Compound, Space group, System, Theory, Result, measured
tetragonal In3GaN4, "P-4m2, tetragonal", -, B3LYP, calculated smallest direct gap 1.308 eV, -
orthorhombic BN, "Fmm2, orthorhombic", -0.5% biaxial strain in the (010) plane, GFN1-xTB (tight binding), volume 9 Å³/atom, unstrained BN (F-43m): volume 5.91 Å³/atom (diffraction)
CsKH2F4, I422, -, DFT-r2SCAN, formation energy -2.4 eV/atom, -
cubic NaI, "Fm-3m, cubic", -, MS2, hole mass (harmonic mean over directions) 0.846 m_e, -